With PBE, we obtain for InAlO3 in R32 (-0.75% biaxial strain in the (11-20) plane) a volume per atom of 10.8 A^3/atom. Calculations on TiBaTe3 in P6_3/mmc ((0001) in-plane biaxial strain of -1%) with PBE yield a volume per atom of 31.9 A^3/atom. With PBEsol, we obtain for AlNi4Ti in F-43m ((001) in-plane biaxial strain of -1.6%) a volume per atom of 11.7 A^3/atom. Calculations on Mg2BaS3 in Cmcm with PBE yield a volume per atom of 26.9 A^3/atom. With PET-OMAD-S (machine-learned potential), we obtain for C3Sn3N8 in P-6 (at 10 GPa) a volume per atom of 9.7 A^3/atom. In experiments on K (Im-3m), the volume is 71.77 Å³/atom (66 K, diffraction). Calculations on bcc potassium metal with PBEsol yield a volume per atom of 70.8 A^3/atom. Calculations on WTiO5 in I4mm with LDA yield a volume per atom of 17.0 A^3/atom. Calculations on Cs4V2S5 in Cm with PBEsol yield a volume per atom of 39.8 A^3/atom. With PBE, we obtain for PtMgPb in Imma a volume per atom of 21.3 A^3/atom. With PBE, we obtain for PbSi2Ge3 in Cm (+1.5% biaxial strain in the (100) plane) a volume per atom of 25.8 A^3/atom. Calculations on CuAu-ordered Ga2AsSb in P-4m2 with MACE-MPA-0 (machine-learned potential) yield a volume per atom of 26.7 A^3/atom. With PBEsol, we obtain for InCsClBr in P4mm a volume per atom of 31.7 A^3/atom. Calculations on NbSiC2 in P3m1 ((0001) in-plane biaxial strain of +1%) with PET-MAD-S 1.6 (machine-learned potential) yield a volume per atom of 12.4 A^3/atom. Experimentally, K2MgH4 (I4/mmm) has a volume of 15.82 Å³/atom (diffraction). With PBEsol, we obtain for K2MgH4 in I4/mmm a volume per atom of 15.3 A^3/atom. Experimentally, CoSi2 (Fm-3m) at ambient pressure has a volume of 12.87 Å³/atom (diffraction). With PBE, we obtain for CaF2-type cobalt disilicide (under 6 GPa) a volume per atom of 12.4 A^3/atom. Calculations on MoRuN2 in R-3m (under 8 GPa) with r2SCAN yield a volume per atom of 9.7 A^3/atom.